Simulation summary

Crystal & Space group & System & Functional & Remark & Result & observed \\
\hline
CsCl-type CoAl & - & at 5 GPa & LDA & without LO-TO splitting & top zone-centre optical mode 361 cm⁻¹ & - \\
WMoN2 & Pmm2 & -3% biaxial strain in the (100) plane & optB86b-vdW & - & average volume per atom 9.8 Å³ per atom & - \\
monoclinic GeSn₂N₄ & P2₁/m, No. 11 & +1% biaxial strain in the (001) plane & PBE & - & a 8.713 Å; unit cell dimension b 3.377 Å; c lattice constant 8.653 Å; mass per unit volume 5.501 g/cc; mean NN distance 1.945 Å; minimum first-shell coordination distance d_min of N 1.849 Å & - \\
ZrW2MoN4 & P2/m & +0.8% uniaxial strain along [100] & PBEsol & - & ΔE vs. the undeformed cell 0.811 meV per atom; uniaxial stress (+ tensile, − compressive) 3.316 GPa & - \\
Sb₃GaSe₂Te₄ & - & two-dimensional structure & PBEsol & - & E_vac − E_CBM 4.39 eV & - \\
rhombohedral K₄PbP₂ & R-3m, No. 166 & - & PBEsol & - & C33 22.94 GPa; C44 6.33 GPa; Poisson's ratio (Hill) 0.297; longitudinal sound speed in the polycrystalline material 3.062 km s⁻¹; polycrystalline transverse sound velocity 1.644 km s⁻¹; Debye characteristic temperature from elastic data 164.1 K & - \\
triclinic Ga₈SnGeO₁₆ & P-1, No. 2 & - & PBEsol+D3 & - & reciprocal of the direction-averaged inverse hole effective mass 3.042 m_0 & - \\
monoclinic PtNi₃Ge₂Si₂ & Pm, No. 6 & -3% uniaxial strain along [001] & PBE & - & average DOS within approximately ±0.2 eV of the Fermi level 0.302 states/eV per atom; ΔE vs. the undeformed cell 5.259 meV per atom; uniaxial stress (+ tensile, − compressive) -3.978 GPa & - \\
orthorhombic SrPbSn₂O₆ & Pmn2₁, No. 31 & - & r2SCAN & - & ΔH_f -2.03 eV atom⁻¹ & - \\
In3AuSn & Cm & -3% uniaxial strain along [010], other dimensions held & PBE & - & mean NN distance 2.951 Å; minimum first-shell coordination distance d_min of In 2.822 Å; longest In–X distance (X = first-shell neighbor) 3.223 Å & - \\
rhombohedral NaPb & R-3m, No. 166 & - & PBE & - & computed E_gap 0.00 eV & - \\
hexagonal BeLa₂Sb₂S & P-6m2, No. 187 & on the lattice of BeLa2Sb2Se & HSE06 & - & computed direct band gap 1.268 eV & - \\
TaCrAlC & P-3m1 & - & r2SCAN & - & average DOS within approximately ±0.2 eV of the Fermi level 0.389 states/eV per atom & - \\
trigonal Al₂Se₃ & P-3m1, No. 164 & +2.4% uniaxial strain along [1-100], other dimensions held & PBE+D3(BJ) & doubtful: the gap is so narrow that the bands may be inverted & reciprocal of the direction-averaged inverse hole effective mass 0.380 m_0 & - \\
tetragonal Ba₂ZrSnO₆ & P4/mmm, No. 123 & - & HSE06@PBE & - & computed E_gap 3.52 eV & BaZr0.5Sn0.5O3 (alloy, Pm-3m): band gap = 4.2 eV (UV-vis diffuse reflectance at room temperature) \\
orthorhombic Fe₂PtNi & Pmm2, No. 25 & -1.5% biaxial strain in the (010) plane, other dimensions held & EAM (force field) & - & ΔE vs. the undeformed cell 6.967 meV per atom; mean in-plane stress (negative in compression) -6.628 GPa & - \\
tetragonal ordered Hf₀.₂₅Zr₀.₇₅O₂ & P-4m2, No. 115 & +1.5% biaxial strain in the (001) plane & PW91 & doubtful & reciprocal of the direction-averaged inverse hole effective mass 1.429 m_0 & - \\
cubic Ca₂NiVO₆ & Fm-3m, No. 225 & - & PBE+U & - & average volume per atom 11.2 Å³ per atom & - \\
monoclinic CsH₂PO₄ & P2₁, No. 4 & -1.6% biaxial strain in the (001) plane & PET-OMat-S (machine-learned potential) & - & ΔE vs. the undeformed cell 1.492 meV per atom; mean in-plane stress (negative in compression) -0.998 GPa & - \\
orthorhombic ordered Sn₀.₂₅Si₀.₇₅O₂ & Pmm2, No. 25 & -2% uniaxial strain along [001] & PBE & - & longest Si–X distance (X = first-shell neighbor) 1.972 Å; mean transverse strain ε_trans 0.737 % & - \\
trigonal Al₃As₂Sb & P3m1, No. 156 & - & r2SCAN & - & m_e* 0.33 m_0 & - \\
rhombohedral Pr₂TiAlO₆ & R-3, No. 148 & - & PBE & - & ΔH_f -3.25 eV atom⁻¹ & - \\
GeSi3C & R3m & +3.6% biaxial strain in the (0001) plane & PBE & - & out-of-plane strain ε_⊥ for the (0001) orientation -1.261 % & - \\
rhombohedral Cd₃ZnSSe₃ & R3m, No. 160 & - & PBE & - & bulk modulus B_0 50 GPa & - \\
monoclinic TaVF & Cm, No. 8 & - & PBEsol & - & average volume per atom 13.3 Å³ per atom & - \\
tetragonal Al₃PAs₂ & I-4m2, No. 119 & -2.25% uniaxial strain along [100], other dimensions held & GFN1-xTB (tight binding) & - & ΔE vs. the undeformed cell 4.213 meV per atom; uniaxial stress (+ tensile, − compressive) -2.854 GPa & - \\
2H-SnS₂ & - & -2.4% biaxial strain in the (0001) plane, other dimensions held & HSE06@PBE & - & computed E_gap 2.11 eV & unstrained SnS2 (berndtite, P-3m1): band gap = 2.1 eV \\
rhombohedral InGaNAs & R3m, No. 160 & +3% uniaxial strain along [11-20] & PBEsol & - & average volume per atom 18.9 Å³ per atom & - \\
rutile VO2 & P42/mnm & +2.4% biaxial strain in the (001) plane & PBE & - & a 4.696 Å; c lattice constant 2.801 Å; mass per unit volume 4.460 g/cc; mean NN distance 1.923 Å; minimum first-shell coordination distance d_min of O 1.923 Å; longest O–X distance (X = first-shell neighbor) 2.003 Å & unstrained VO2 (VO2 (R), rutile, P42/mnm): a = 4.53, c = 2.869 Å (polycrystal); unstrained VO2 (tetragonal, P42/mnm): density = 4.65 g/cm³ (theoretical density) \\
tetragonal La₂GaAlO₆ & P4/mcc, No. 124 & - & PBE+D3(BJ) & doubtful: it includes the strain energy of another functional's geometry & ΔH_f -3.13 eV atom⁻¹ & - \\
hollandite KIr₄O₈ & I4/m, No. 87 & -1% uniaxial strain along [001] & MACE-MPA-0 (machine-learned potential) & - & average volume per atom 12.7 Å³ per atom & unstrained KIr4O8 (I4/m): volume = 12.23 Å³/atom (110 K, diffraction) \\
tetragonal WSnO₄ & P4/mmm, No. 123 & - & MACE-MPA-0 (machine-learned potential) & - & bulk modulus B_0 265 GPa & WSnO4 (Pnna): bulk modulus = 73.6 GPa (synchrotron powder XRD in a diamond-anvil cell) \\